## cubic MoMn2Co in Fm-3m, neutral vacancy on the Mo sublattice, pure-element reservoirs, 32-atom supercell
BEEF-vdW results
remark: doubtful: it includes the strain energy of another functional's geometry
formation energy E_f: 1.45 eV

## monoclinic AuInSn in Cm
HISS results
density of states within about 0.4 eV of the Fermi energy: 0.298 states/eV per atom

## ZrSnS4 in C2/c, sheet, 2 layers
r²SCAN+D3(BJ) results
remark: doubtful
hole effective mass mh* harmonically averaged over directions: 0.703 m₀

## hexagonal Ba3ZrRu2O9 in P6_3/mmc, Cr replacing Ru, substitution level 1/4
hybrid DFT (HSE06) results
remark: doubtful: the cell isn't fully relaxed
density of states within about 0.4 eV of the Fermi energy: 0.014 states/eV per atom
total spin magnetic moment of the cell: 2 μB
largest single-site spin moment (m_max): 2.490 μB

## monoclinic GaAl5As5Sb in Pm, Sn replacing As (site 5 of 5), substitution level 1/20
AM05 results
theoretical largest energy gap near the Fermi level: 0.894 eV
theoretical energy gap between occupied and unoccupied states: 0.000 eV

## tetragonal MgLaIrSi2 in I-4m2
N12 results
remark: without LO-TO splitting
highest phonon wavenumber at q = 0 (without LO–TO splitting): 406 cm⁻¹

## orthorhombic AgCu3Al12 in Fmmm, Au replacing Cu (next to 4 Ag and 8 Al), substitution level 1/6
HISS results
density of states within about 0.4 eV of the Fermi energy: 0.240 states/eV per atom

## Sn2TeSe6, neutral Sn antisite on the Se site (next to 1 Sn and 2 Te) in a sheet, 27-atom supercell
hybrid DFT (HSE06) results
remark: doubtful
IP: 5.98 eV

## Cd2Hg3STe4 in Cm, neutral Hg vacancy (site 1 of 3), 30-atom cell, from the pure elements
DFT (r2SCAN) results
formation energy E_f: 1.47 eV

## monoclinic Ca4IrZn (001) surface in C2/c, 11.0 Å thin film
hybrid DFT (HSE06) results
remark: doubtful: it includes the strain energy of another functional's geometry
surface energy γ: 0.76 J/m2

## monoclinic Mg4SnTe2Se3 in Cm
DFT (PBEsol) results
remark: doubtful
hole effective mass mh* harmonically averaged over directions: 0.920 m₀

## WCrCo2 in P4/mmm, Ta substituting for W, 1 in 8
DFT (r2SCAN) results
density of states within about 0.4 eV of the Fermi energy: 0.799 states/eV per atom

## orthorhombic CoNiGe2 (010) surface in Pmn2_1, 15.9 Å thin film
DFT (r2SCAN) results
work function φ: 4.75 eV

## gamma-MnO2 in C2/m
r²SCAN+rVV10 results
remark: not the ground state
largest single-site spin moment (m_max): 2.643 μB
experiment: MnO2 (P42/mnm): ordered moment 2.34 μB (for Mn)

## monoclinic Pb3S2Se (010) surface in P2_1/m, 8.4 Å thin film
MGGAC results
conduction band minimum below the vacuum level: 3.13 eV

## SrAu6Ga4 in P-6m2, neutral Ga vacancy (8-fold site), 33-atom cell
DFT (r2SCAN) results
density of states within about 0.4 eV of the Fermi energy: 0.334 states/eV per atom

## ZrTiS4 in P2/m, sheet, 2 layers
HSE06+D3 results
cleavage energy Ecl: 0.28 J/m2

## RhAg7 in Fm-3m
DFT (PBEsol) results
B0: 134 GPa

## rhombohedral Ti3Pd2Al2 in R-3m, neutral interstitial C, pure-element reservoirs, 28-atom supercell
DFT (PBEsol) results
formation energy E_f: 0.66 eV

## tetragonal TiW4 (100) surface in I4/m, 10.6 Å thin film
DFT (PBEsol) results
surface energy γ: 3.69 J/m2

## monoclinic Al2V2O7 in C2/c
MGGAC results
theoretical energy gap: 0.70 eV

## orthorhombic Sc5HfZn6 (010) surface in Cmmm, 14.0 Å thin film
WC results
work function φ: 2.97 eV

## LaPdBi2, (101) film, about 8 Å thick (on the ordered crystal's own axes)
HSE12 results
theoretical energy gap: 0.00 eV

## tetragonal Sc2Cu2Bi in P4/mbm
DFT (PBEsol) results
density of states within about 0.4 eV of the Fermi energy: 0.555 states/eV per atom